{"compound": "ordered AlAs0.75Sb0.25", "space_group": "Amm2, orthorhombic", "method": "PBE0", "calculated direct gap Eg,dir [eV]": 2.223}
{"compound": "ordered Hf0.5Zr0.5S2", "space_group": "Pmmn, orthorhombic", "method": "PBE0@PBE", "calculated energy band gap [eV]": 2.52}
{"compound": "GaAlN2", "space_group": "P3m1", "system": "P3m1 order with 17% unlike pairs", "method": "DFT (PBEsol)", "formation energy from the elements [eV per atom]": -1.07}
{"compound": "MoSTe", "system": "sheet, +1.5% biaxial strain in its plane", "method": "DFT (PBE)", "remark": "doubtful", "ionisation energy [eV]": 4.33}
{"compound": "AlSc2N3", "space_group": "C2/m", "system": "C2/m order with 44% unlike pairs", "method": "r2SCAN meta-GGA", "mean atomic volume [Å³ per atom]": 10.4}
{"compound": "Y3Al4N7", "space_group": "C2/m, monoclinic", "method": "PET-OMat-S (machine-learned potential)", "formation energy from the elements [eV per atom]": -1.30}
{"compound": "CdHgSSe", "space_group": "R3m", "system": "at 4 GPa", "method": "PET-MAD-S 1.6 (machine-learned potential)", "minimum optical phonon frequency ω_min at the Γ point (imaginary modes negative) [cm^-1]": 10.22}
{"compound": "AlP", "space_group": "P6_3/mmc, hexagonal", "method": "DFT-LDA", "mean atomic volume [Å³ per atom]": 23.9}
{"compound": "ordered PbSe0.5Te0.5", "space_group": "P4mm, tetragonal", "system": "uniaxial strain ∥ [001]: +1%, transverse dimensions constant", "method": "DFT (PBEsol)", "remark": "without LO-TO splitting", "highest optical phonon frequency at Γ [cm^-1]": 101}
{"compound": "gamma-GaSe", "system": "under biaxial strain of -1% in the (0001) plane", "method": "DFT (PBEsol)", "calculated direct gap Eg,dir [eV]": 0.912, "experiment": "unstrained GaSe (R3m): band gap = 2.0 eV"}
{"compound": "AgAl3", "space_group": "P4/mmm", "system": "-3% biaxial strain in the (001) plane", "method": "PET-OMAD-S (machine-learned potential)", "minimum optical phonon frequency ω_min at the Γ point (imaginary modes negative) [cm^-1]": 83.10}
{"compound": "TiSi", "space_group": "Cmmm, orthorhombic", "system": "+2% uniaxial deformation along [100]", "method": "DFT-LDA", "minimum optical phonon frequency ω_min at the Γ point (imaginary modes negative) [cm^-1]": 154.6}
{"compound": "K2PdPbO4", "space_group": "I-4m2, tetragonal", "method": "SevenNet-0 (machine-learned potential)", "remark": "without LO-TO splitting", "highest optical phonon frequency at Γ [cm^-1]": 511}
{"compound": "rutile SnO2", "system": "+3% uniaxial deformation along [001]", "method": "MS2", "minimum optical phonon frequency ω_min at the Γ point (imaginary modes negative) [cm^-1]": 117.5}
{"compound": "rock-salt ZrN", "space_group": "Fm-3m, cubic", "system": "at a pressure of 10 GPa", "method": "DFT-LDA", "density of states within about 0.2 eV of the Fermi energy [states/eV per atom]": 0.311, "mean Fermi velocity ⟨vF⟩ [10⁵ m/s]": 10.70}
{"compound": "NbMoN2", "space_group": "P-3m1, trigonal", "system": "-3% uniaxial deformation along [0001]", "method": "PET-OMat-S (machine-learned potential)", "E_strain [meV atom⁻¹]": 16.09, "uniaxial stress (+ tensile, − compressive) [GPa]": -15.96}
{"compound": "ordered NaGaSe1.5Te0.5", "space_group": "P3m1, trigonal", "method": "r2SCAN+D3(BJ)", "formation energy from the elements [eV per atom]": -0.25}
{"compound": "ordered Hg0.5Zn0.5S0.75Se0.25", "space_group": "P3m1, trigonal", "method": "PW91", "remark": "doubtful: it includes the strain energy of another functional's geometry", "formation energy from the elements [eV per atom]": -0.46}
{"compound": "24R-SiC", "space_group": "R3m", "method": "DFT (PBEsol)", "remark": "without LO-TO splitting", "highest optical phonon frequency at Γ [cm^-1]": 940, "experiment": "SiC (3-layer polytype, F-43m): highest zone-centre phonon = 795 cm⁻¹ (Raman)"}
{"compound": "MgCdZnO3", "space_group": "Cm, monoclinic", "method": "HSE03", "calculated energy band gap [eV]": 2.19}
{"compound": "ordered In0.5Ga0.5As0.5P0.5", "space_group": "Pmm2, orthorhombic", "method": "DFT (PBEsol)", "mean atomic volume [Å³ per atom]": 24.0}
{"compound": "ScZnInO4", "space_group": "R3m", "system": "-0.8% uniaxial strain along [11-20]", "method": "r2SCAN+rVV10", "mean atomic volume [Å³ per atom]": 12.5}
{"compound": "AuSn2Bi2", "space_group": "C222, orthorhombic", "method": "r2SCAN+D3(BJ)", "mean atomic volume [Å³ per atom]": 27.4}
{"compound": "chalcopyrite BeSnAs2", "space_group": "I-42d, tetragonal", "method": "PET-OMAD-S+D3(BJ) (machine-learned potential)", "remark": "without LO-TO splitting", "highest optical phonon frequency at Γ [cm^-1]": 560}